DFT results

SbInSeTe₂, 2D form by PW91 → calculated Eg^dir 0.706 eV
rhombohedral LaCr₂BO₆ [R32, No. 155] by PBE+U (remark: not the ground state) → total magnetic moment per atom 0.6 μB/atom
HfGe [F-43m] by GW (G₀W₀@PBE) → calculated bandgap energy 0.4 eV [lab value: HfGe (Pnma): band gap 0 eV (metallic, no gap)]
rhombohedral sodium indate [R3̄m, No. 166] by PBE → volume per atom 16 A^3/atom
tetragonal Pb₃ZrTi₂O₉ [P4mm, No. 99] by SevenNet-l3i5 (machine-learned potential) → volume per atom 15 A^3/atom
rhombohedral MoSiC₂ [R3m, No. 160] by PBEsol → D(E) averaged from about 0.2 eV below to about 0.2 eV above EF 0.394 states/eV per atom, mean carrier speed at the Fermi energy 3.127 10⁵ m/s, free-carrier plasma energy averaged over all directions 3.124 eV, bare in-plane plasma frequency ωp,ab 3.437 eV, Drude plasma energy ħω_p along the c axis 2.379 eV, ρ0λ averaged over transport directions 18.91 10⁻¹⁶ Ω m²
orthorhombic InGaSe₂ [I222, No. 23], in the InGaTe₂ lattice by PBE → calculated bandgap energy 0.5 eV
tetragonal Cs₂SnGeI₆ [P4/m, No. 83], under uniaxial strain of -2% in the [001] direction by SevenNet-l3i5 (machine-learned potential) → volume per atom 46 A^3/atom
monoclinic In₅Ga₃Te₃Se₅ [Cm, No. 8] by r²SCAN+rVV10 (remark: doubtful: it includes the strain energy of another functional's geometry) → E_form -0.5 eV atom⁻¹
rhombohedral W₄SeS₇ [R3m, No. 160], under biaxial strain of +0.5% in the (0001) plane by PBE+D3(BJ) (remark: without LO-TO splitting) → top zone-centre optical mode 424 cm⁻¹
cubic Pb₂TiSnO₆ [Fm3̄m, No. 225], under uniaxial strain of -2% in the [110] direction by PBE → volume per atom 13 A^3/atom
orthorhombic TiNiSi₄ [F222, No. 22] by LDA → D(E) averaged from about 0.2 eV below to about 0.2 eV above EF 0.604 states/eV per atom
CdZnCl₄, 2D form, isotropic in-plane strain of +2% by optB88-vdW (remark: doubtful: the pseudopotential, basis or grid may have caused an error) → lowest optical-branch frequency at the BZ center (negative for an imaginary mode) -156.8 cm⁻¹
rhombohedral manganese titanate [R3c, No. 161], under biaxial strain of +1.5% in the (0001) plane by rigid-ion Morse (force field) → volume per atom 11 A^3/atom [lab value: unstrained MnTiO3 (R-3): volume 10.89 Å³/atom (diffraction)]
tetragonal Tl₂InGaSe₄ [I4̄2m, No. 121], under uniaxial strain of +1.5% in the [001] direction by SevenNet-0 (machine-learned potential) → strain energy per atom 1.080 meV atom⁻¹, uniaxial stress (tension positive) 0.803 GPa
monoclinic SnZn₂O₃ [Cm, No. 8] by PBEsol → calculated Eg^dir 1.301 eV
MgZnO2 [P3m1] by WC (remark: doubtful: it includes the strain energy of another functional's geometry) → total energy with respect to the Fmm2 structure -15.49 meV atom⁻¹
monoclinic Pd₂Ni₂GeSi₃ [Pm, No. 6] by vdW-DF-cx → D(E) averaged from about 0.2 eV below to about 0.2 eV above EF 0.342 states/eV per atom
tetragonal Cr₄Ta₄Si₇ [I4/mmm, No. 139] by PBE → volume per atom 14 A^3/atom
CaF2-type nickel disilicide by PBE → D(E) averaged from about 0.2 eV below to about 0.2 eV above EF 0.304 states/eV per atom, mean carrier speed at the Fermi energy 6.822 10⁵ m/s, shear modulus (VRH average) 47.33 GPa, E_VRH 128.0 GPa, C11 181.0 GPa, C12 126.8 GPa
rhombohedral ZrTi₃N₄ [R3̄m, No. 166], under biaxial strain of -0.8% in the (0001) plane by GFN1-xTB (tight binding) → strain energy per atom 1.381 meV atom⁻¹, average in-plane stress (tensile positive) -3.844 GPa
monoclinic ZrPt₂NiSi₄ [Pm, No. 6], under uniaxial strain of -2.4% in the [001] direction by PET-OMat-S (machine-learned potential) → volume per atom 16 A^3/atom
tetragonal RhIr₅Al₆ [P4/mmm, No. 123] by r2SCAN → volume per atom 13 A^3/atom
rhombohedral Fe₂RuNi₂ [R3̄m, No. 166] by MACE-MPA-0 (machine-learned potential) → shear modulus (VRH average) 67.37 GPa, E_VRH 178.5 GPa, C11 286.4 GPa, C12 121.4 GPa, C13 103.0 GPa, C33 299.6 GPa
hexagonal lithium indium oxide [P6̄m2, No. 187] by PBEsol0 → calculated Eg^dir 2.937 eV
β-cristobalite silica [Fd3̄m, No. 227], under biaxial strain of +1% in the (111) plane by Tersoff (force field) → volume per atom 18 A^3/atom [lab value: unstrained SiO2 (Fd-3m): volume 15.04 Å³/atom (diffraction)]
trigonal GaAlN₂ [P3m1, No. 156] by PET-OMat-S (machine-learned potential) → volume per atom 11 A^3/atom
Al5PAs4 [R3m] by GFN1-xTB (tight binding) (remark: without LO-TO splitting) → top zone-centre optical mode 418 cm⁻¹
monoclinic SnSiO₄ [P2, No. 3], uniaxially strained by +1.5% along [010], zero transverse strain by HSE06@PBE → calculated bandgap energy 4.6 eV
trigonal magnesium silicon nitride [P3m1, No. 156], under biaxial strain of +0.5% in the (0001) plane by PBE → lattice constant a 3.124 Å, c lattice constant 5.294 Å, D_calc 2.984 g/cc, average nearest-neighbor distance ⟨dNN⟩ 1.797 Å, min. Si–1NN distance 1.647 Å, maximum first-shell Si–neighbour separation r_max 1.647 Å [lab value: unstrained MgSiN2 (Pna21): density 3140 kg/m³ (ceramic, 300 K)]
rhombohedral Ge₂SSe [R3̄m, No. 166] by rev-vdW-DF2 → D_calc 5.047 g/cc, average nearest-neighbor distance ⟨dNN⟩ 2.743 Å, lattice constant a 3.908 Å, c lattice constant 19.12 Å, shortest interatomic distance involving Ge 2.724 Å
tetragonal SnGeO₂ [P4/nmm, No. 129], under biaxial strain of -3% in the (001) plane by LDA → lowest optical-branch frequency at the BZ center (negative for an imaginary mode) 60.54 cm⁻¹